{"formula": "Ag₃ScIn₂Se₆", "sg": "C2/m, No. 12", "xc": "PBEsol", "calculated band gap [eV]": 0.82}
{"formula": "AsSb₃Se₄Te₂", "sg": "R3m, No. 160", "xc": "Hartree-Fock", "calculated band gap [eV]": 3.75}
{"formula": "Rb4SeTe", "sg": "P4/mmm", "xc": "HSE06", "calculated band gap [eV]": 2.62}
{"formula": "YZnPO", "sg": "R3̄m, No. 166", "xc": "PBEsol", "calculated band gap [eV]": 1.19}
{"formula": "BaSrCdSb₂", "sg": "Cm, No. 8", "xc": "HSE06", "calculated band gap [eV]": 1.14}
{"formula": "Ca₂MgSe₃", "sg": "Immm, No. 71", "xc": "GW (G0W0 from r2SCAN)", "calculated band gap [eV]": 4.01}
{"formula": "MgTe (magnesium telluride)", "sg": "P4₂/mnm, No. 136", "case": "P = 0.5 GPa", "xc": "GW (G0W0 from r2SCAN)", "calculated band gap [eV]": 4.11, "experimental value": "MgTe (F-43m) at ambient pressure: band gap 3.5 eV (quoted in the Experimental column of Table 1)"}
{"formula": "PdNi₂Ga", "sg": "P4/mmm, No. 123", "xc": "HSE03", "remark": "doubtful: it relaxed to a cell whose proportions differ from the given one's by over 8%", "calculated band gap [eV]": 0.00}
{"formula": "Er₂ScInO", "sg": "P4/mmm, No. 123", "xc": "r²SCAN", "calculated band gap [eV]": 0.00}
{"formula": "Pt2Au", "sg": "I4/mmm", "xc": "LDA", "calculated band gap [eV]": 0.00}
{"formula": "2H-tungsten ditelluride", "sg": "P6₃/mmc, No. 194", "case": "ε_[0001] = +0.8%, uniaxial", "xc": "HSE06", "remark": "doubtful: the k-points may have missed a band edge, or a crossing of bands", "calculated band gap [eV]": 1.32, "experimental value": "WTe2 (6-layer polytype, Pmn21): band gap 0.03 eV (film, doped, 2 layers, 10 K, ARPES)"}
{"formula": "As2Se3", "sg": "C2/m", "case": "-1.5% uniaxial strain along [010], other dimensions held", "xc": "HSE06+D3(BJ)", "calculated band gap [eV]": 0.84, "experimental value": "unstrained As2Se3 (amorphous): optical gap 1.76 eV (Tauc plot)"}